Computed values

With GFN1-xTB (tight binding), we obtain for C (Fmmm) (+3% shear strain between [010] and [001]) (remark: without LO-TO splitting) a top optical phonon of 1501 cm⁻¹. When C (Fmmm) is measured, the highest zone-centre phonon is 1584 cm⁻¹ (nanostructure, Raman).